Calculated properties

Ge1 Sb1 Se1 [Pnna] / r²SCAN+rVV10 / cell volume per atom 29.7 Å³ per atom
Be1 Cl2 Ge1 S2 [I$\bar{4}$2d] / r2SCAN / cell volume per atom 24.2 Å³ per atom
Ga1 Ir1 Li1 Ta1 [F$\bar{4}$3m] / HSE06 / cell volume per atom 14.2 Å³ per atom
C5 Ti2 V3 [R$\bar{3}$m] / r2SCAN / cell volume per atom 9.3 Å³ per atom
Ge2TeSe [R3m] / r²SCAN+rVV10 / cell volume per atom 25.0 Å³ per atom
O5 Tl5 V1 [I$\bar{4}$] / r²SCAN+rVV10 / cell volume per atom 21.3 Å³ per atom
Sn3GeS4 [R3] / r²SCANh / cell volume per atom 26.5 Å³ per atom
K1 Pb1 Tl1 [P4/nmm] / r2SCAN / cell volume per atom 36.5 Å³ per atom
Ni3 Si1 [P6$_3$/mmc] / r2SCAN / cell volume per atom 10.4 Å³ per atom
3R-MoSe$_2$ / r²SCAN+rVV10 / cell volume per atom 20.6 Å³ per atom
Pt1 Ru1 [P4/nmm] / r2SCAN / cell volume per atom 14.4 Å³ per atom
Al1 N3 O1 Si1 W1 [P3m1] / r2SCAN / cell volume per atom 10.8 Å³ per atom
Ag2 Mg5 P4 [I$\bar{4}$2m] / r2SCAN / cell volume per atom 20.3 Å³ per atom
C12 Hf1 Ta23 [P3m1] / r2SCAN / cell volume per atom 13.9 Å³ per atom
C1 In2 S2 Ta2 [R$\bar{3}$m] / vdW-DF3-opt2 / cell volume per atom 18.6 Å³ per atom
Al3 Ga2 I9 Se1 [R$\bar{3}$] / r2SCAN / cell volume per atom 41.7 Å³ per atom
HgSi2O5 [P21/c] / r²SCANh / cell volume per atom 14.6 Å³ per atom
Ba1 Ga3 Sr1 [Cmcm] / r2SCAN / cell volume per atom 29.8 Å³ per atom
Bi1 Pd1 Se3 Y4 [R3m] / r²SCAN+rVV10 / cell volume per atom 24.3 Å³ per atom
Ba7 Ca2 Mn5 O20 [R$\bar{3}$m] / r2SCAN / cell volume per atom 14.8 Å³ per atom
Ge1 Os1 Y1 [Pnma] / r2SCAN / cell volume per atom 18.7 Å³ per atom
GaGeSe [R-3m] / r²SCAN+D4 / cell volume per atom 24.0 Å³ per atom
Fe1 O6 V2 [P2$_1$/c] / r²SCAN+U / cell volume per atom 13.9 Å³ per atom
TlBi [P-3m1] / r²SCAN+rVV10 / cell volume per atom 33.5 Å³ per atom
Cu2 In1 Li1 S4 [I$\bar{4}$] / r²SCAN+rVV10 / cell volume per atom 19.6 Å³ per atom
GeSiO4 [P3121] / r2SCAN / cell volume per atom 13.0 Å³ per atom
F11 Ga3 N2 O2 [C2/m] / r²SCAN+rVV10 / cell volume per atom 12.5 Å³ per atom
Al1 F7 Sn2 [C2/m] / r2SCAN / cell volume per atom 15.6 Å³ per atom
Au2 Co1 Fe1 O4 [P2/m] / r²SCAN+U / cell volume per atom 11.7 Å³ per atom
O2 Ti1 [R3] / r²SCANh / cell volume per atom 9.3 Å³ per atom; vs experiment: O2 Ti1 (P42/mnm): volume 10.41 Å³/atom (diffraction)
Pd3Pt5Se8 [Pmmm] / HSE06 / cell volume per atom 21.7 Å³ per atom
In1 S1 [C2/m] / r2SCAN / cell volume per atom 24.9 Å³ per atom; vs experiment: In1 S1 (Pnnm): volume 23.29 Å³/atom (diffraction)